Computed values

Tl6WO12 (R-3), on the lattice of Sc6WO12 by r²SCAN (remark: without LO-TO splitting) -> top optical phonon 939 cm-1
Ni1 Ru1 W2 (#139) by GGA-PBEsol (remark: without LO-TO splitting) -> top optical phonon 253 cm-1
Ag1 Ge2 Ir1 Sr1 (#119) by GGA-PBEsol (remark: without LO-TO splitting) -> top optical phonon 215 cm-1
YSc3In2N6 (P3m1), +4.5% biaxial strain in the (10-10) plane, other dimensions held by HISS (remark: without LO-TO splitting) -> top optical phonon 629 cm-1
NiPt (Pm-3m), on the lattice of NiAl by DFT-LDA (remark: without LO-TO splitting) -> top optical phonon 276 cm-1
Al2 Ga4 P3 Sb3 (#156) by r²SCAN (remark: without LO-TO splitting) -> top optical phonon 429 cm-1
Ge1 Pb1 Te4 (#97), -0.5% biaxial strain in the (001) plane by HSE (remark: without LO-TO splitting) -> top optical phonon 186 cm-1
Ga1 Ir1 Mg1 (#107) by HISS (remark: doubtful: differences from other cells or methods may come from unequal k-meshes, smearings or other settings; without LO-TO splitting) -> top optical phonon 341 cm-1
Hf2 O8 Si1 Sn1 (#71) by GGA-PBEsol (remark: without LO-TO splitting) -> top optical phonon 811 cm-1
Ir2 Nb1 Zr2 (#71) by PET-OMat-S (machine-learned potential) (remark: without LO-TO splitting) -> top optical phonon 227 cm-1
Cu1 Lu1 Y2 (#123) by GGA-PBEsol (remark: without LO-TO splitting) -> top optical phonon 133 cm-1
ordered GeS1.5Se0.5 (#6), on the lattice of Hf2S3Se by r2SCAN+rVV10 (remark: without LO-TO splitting) -> top optical phonon 339 cm-1
Cu1 Ni5 (#123) by r²SCAN (remark: without LO-TO splitting) -> top optical phonon 298 cm-1
hcp cobalt (#194), +4.5% shear strain between [1-100] and [0001] by PET-OMat-S (machine-learned potential) (remark: without LO-TO splitting) -> top optical phonon 271 cm-1
orthorhombic SiS2 (Ibam) by rVV10 (remark: without LO-TO splitting) -> top optical phonon 589 cm-1; vs measured: highest zone-centre phonon = 630 cm⁻¹ (bulk chain structure of edge-sharing tetrahedra, Raman)
Ru2 Ti1 (#227), on the lattice of TiCo2 by WC (remark: without LO-TO splitting) -> top optical phonon 555 cm-1
Ba2 Ca1 O3 (#15), +3.6% shear strain between [001] and [010] by GGA-PBEsol (remark: without LO-TO splitting) -> top optical phonon 551 cm-1
La2S2Te (P-3m1) by r²SCAN (remark: without LO-TO splitting) -> top optical phonon 248 cm-1
MgTiCu2 (Fm-3m) by r²SCAN (remark: without LO-TO splitting) -> top optical phonon 306 cm-1
Al2 Cu4 Nb1 Ti1 (#25) by SevenNet-l3i5 (machine-learned potential) (remark: without LO-TO splitting) -> top optical phonon 328 cm-1
cubic yttrium(III) oxide (#206) by LC-ωPBE+SOC (remark: without LO-TO splitting) -> top optical phonon 606 cm-1; vs measured: highest zone-centre phonon = 592 cm⁻¹ (powder, Raman)
Al1 Cd1 S1 Sb1 (#160) by r²SCAN (remark: without LO-TO splitting) -> top optical phonon 412 cm-1
Ca2Ta2O7 (Fd-3m) by GAM (remark: without LO-TO splitting) -> top optical phonon 854 cm-1
CaInO2Cl (C2/m) by GGA-PBEsol (remark: without LO-TO splitting) -> top optical phonon 575 cm-1